{"formula": "BiSbSe2Te", "sg": "P2/m, No. 10", "case": "P dopant on a Se site (P_Se) (next to 1 Bi and 2 Sb), with 25% phosphorus", "xc": "PBE+D3", "calculated E_gap (HOMO-LUMO) [eV]": 0.000}
{"formula": "Ge3Si", "sg": "P-4m2", "case": "Ga substituting for Si, 1 in 16", "xc": "PBEsol", "calculated E_gap (HOMO-LUMO) [eV]": 0.000, "calculated widest gap in the density of states around E_F [eV]": 0.234}
{"formula": "Sc3InN4", "sg": "R-3m", "case": "C substituting for N (next to 3 In and 3 Sc), 25% C", "xc": "r2SCAN", "remark": "doubtful: the moment doesn't fit the electron count, so bands are partly filled on this k-mesh", "calculated E_gap (HOMO-LUMO) [eV]": 0.000}
{"formula": "MnS", "sg": "I-4m2", "case": "neutral S interstitial, 32-atom cell", "xc": "PBE", "calculated E_gap (HOMO-LUMO) [eV]": 0.000}
{"formula": "Cu2GaInO4", "sg": "P-3m1, No. 164", "case": "Sn dopant on a Ga site (Sn_Ga), 1-in-4 replacement", "xc": "PBEsol", "calculated E_gap (HOMO-LUMO) [eV]": 0.000}
{"formula": "Mg3NP", "sg": "Pnma, No. 62", "case": "neutral H in an interstitial position (H_i), periodic cell with 40 atoms", "xc": "PBE", "calculated E_gap (HOMO-LUMO) [eV]": 0.000}
{"formula": "Co4GeSi3", "sg": "R3", "case": "neutral Co vacancy (next to 6 Co, 2 Ge and 5 Si), 32-atom cell", "xc": "WC", "calculated E_gap (HOMO-LUMO) [eV]": 0.000}
{"formula": "H2LiN", "sg": "Fddd, No. 70", "case": "Si dopant on a N site (Si_N), with 25% silicon", "xc": "LAK", "calculated E_gap (HOMO-LUMO) [eV]": 1.210}
{"formula": "cubic SnTe", "case": "Sb dopant on a Te site (Sb_Te), 1-in-16 replacement", "xc": "PBEsol", "calculated E_gap (HOMO-LUMO) [eV]": 0.000}
{"formula": "Cu2GeO4", "sg": "Fddd, No. 70", "xc": "PBEsol0", "calculated E_gap (HOMO-LUMO) [eV]": 3.768, "largest local magnetic moment (spin contribution) [μ_B]": 0.731, "observed": "Cu2GeO4 (I41/amd): ordered moment 0.89 μB (for Cu, roughly, at 2 K, by neutron diffraction, on a powder)"}
{"formula": "HgPbSTe", "sg": "R3m, No. 160", "case": "neutral Pb-on-Hg antisite (Pb_Hg), periodic cell with 32 atoms", "xc": "LDA", "calculated E_gap (HOMO-LUMO) [eV]": 0.000}
{"formula": "Ge3Si8Sn", "sg": "P3m1, No. 156", "case": "neutral Si-site vacancy (V_Si) (site 5 of 8), periodic cell with 36 atoms", "xc": "PW91", "calculated E_gap (HOMO-LUMO) [eV]": 0.000}
{"formula": "CsS2Sb", "sg": "P2_1/c, No. 14", "case": "Cl dopant on a S site (Cl_S) (6-fold site), with 12.5% chlorine", "xc": "HSE06@PBE", "calculated E_gap (HOMO-LUMO) [eV]": 1.200, "M_tot per cell [μ_B]": 1, "largest local magnetic moment (spin contribution) [μ_B]": 0.249}
{"formula": "ReNCl4", "sg": "I4", "case": "neutral Cl-on-N antisite, 24-atom cell", "xc": "LDA", "remark": "doubtful: the moment doesn't fit the electron count, so bands are partly filled on this k-mesh", "calculated E_gap (HOMO-LUMO) [eV]": 0.000}
{"formula": "In2AlSb3", "sg": "I-4m2", "case": "Ge substituting for In, 25% Ge", "xc": "r2SCAN", "calculated E_gap (HOMO-LUMO) [eV]": 0.000}
{"formula": "BaCd2CSe", "sg": "P3m1", "case": "neutral O interstitial, under -1% of biaxial strain in the (0001) plane (on the ordered crystal's own axes), 30-atom cell", "xc": "WC", "calculated E_gap (HOMO-LUMO) [eV]": 0.000}